Simulation summary

Crystal & Space group & System & Theory & Remark & Result & measured \\
\hline
C10H12N2 & P21/c & at 2 GPa & r²SCAN+rVV10 & - & hole effective mass (harmonic mean over directions) 1.441 m_e & - \\
In2Al2NAs3 & Pmm2 & -2% uniaxial strain along [001] & DFT-r2SCAN & - & unit cell dimension a 4.033 Å; lattice parameter b 7.959 Å; lattice parameter c 5.362 Å; density ρ 5.039 g/cc; mean NN distance 2.253 Å; shortest Al–X distance (X in the first shell) 1.898 Å & - \\
MnS2 & P-3m1 & +3.6% biaxial strain in the (0001) plane, other dimensions held & DFT (LDA) & - & electronic density of states near the Fermi level (within about 0.2 eV) 0.676 states/eV per atom; Fermi velocity averaged over the Fermi surface 2.585 10⁵ m/s; spin polarization near the Fermi level -52.42 %; largest atomic spin magnetic moment 2.504 Bohr magnetons; magneto-crystalline anisotropy energy per atom (positive values indicate an easy axis) -0.056 meV atom⁻¹; magnetocrystalline anisotropy energy density (positive for an easy axis) -0.559 MJ/m³ & unstrained MnS2 (pyrite, Pa-3): ordered moment = 5 μB (for Mn) \\
MgIr$_8$ & I4/mmm, No. 139 & - & GFN1-xTB (tight binding) & - & modulus of rigidity (Hill average) 43.75 GPa; isotropic Young's modulus in the Voigt–Reuss–Hill (VRH) scheme 118.9 GPa; elastic modulus C$_{11}$ 197.2 GPa; elastic modulus C$_{12}$ 126.4 GPa; elastic modulus C$_{13}$ 89.88 GPa; elastic modulus C$_{33}$ 259.5 GPa & - \\
La$_2$PdCdSb$_2$O$_2$ & P$\bar{4}$m2, No. 115 & - & MS-PBEl & - & electronic density of states near the Fermi level (within about 0.2 eV) 0.283 states/eV per atom & - \\
AgCu4S4 & P-3m1 & - & DFT-r2SCAN & - & electronic density of states near the Fermi level (within about 0.2 eV) 0.239 states/eV per atom & - \\
CaSe$_2$ & C2/c, No. 15 & - & evGW0@r²SCAN & - & theoretical band gap 1.9 eV & - \\
BaCaP & P4/nmm, No. 129 & - & DFT-PBEsol & - & theoretical band gap 0.0 eV & - \\
Mn$_2$FeSi & F$\bar{4}$3m, No. 216 & - & DFT-PBEsol & doubtful; without LO-TO splitting & highest Γ-point phonon frequency 365 1/cm & - \\
Cd4SeTeS2 & Amm2 & +1.6% biaxial strain in the (100) plane, other dimensions held & Stillinger-Weber (force field) & - & energy difference ΔE with respect to the unstrained lattice 5.554 meV atom⁻¹; average in-plane normal stress (+ tensile, − compressive) 1.967 GPa & - \\
Ga$_2$AlAs$_3$ & F222, No. 22 & - & DFT-PBEsol & - & formation energy per atom -0.1 eV/atom & - \\
SnZn2F6 & P-62m & - & DFT-PBEsol & - & average volume per atom 14 Å³/atom & - \\
Rh4NiSi2 & R-3m & - & DFT-HSE06 & - & electronic density of states near the Fermi level (within about 0.2 eV) 0.511 states/eV per atom; modulus of rigidity (Hill average) 98.41 GPa; isotropic Young's modulus in the Voigt–Reuss–Hill (VRH) scheme 260.4 GPa; elastic modulus C$_{11}$ 373.1 GPa; elastic modulus C$_{12}$ 196.3 GPa; elastic modulus C$_{13}$ 176.2 GPa & - \\
L12 Fe$_3$Pt & Pm$\bar{3}$m, No. 221 & uud state & DFT-r2SCAN & - & net spin moment 0.7 μ_B/atom & Fe0.75Pt0.25 (Pm-3m): saturation moment per atom = 2.15 μB \\
Cu$_2$ZnGeTe$_4$ & I$\bar{4}$2m, No. 121 & biaxially strained by +1% in the (110) plane, cell otherwise fixed & DFT-HSE06 & - & theoretical E$_g$^dir 0.415 eV & - \\
Zn$_4$CoIr$_7$ & C2, No. 5 & - & MACE-MPA-0 (machine-learned potential) & - & lowest zone-center optical phonon frequency (negative if imaginary) 63.85 1/cm & - \\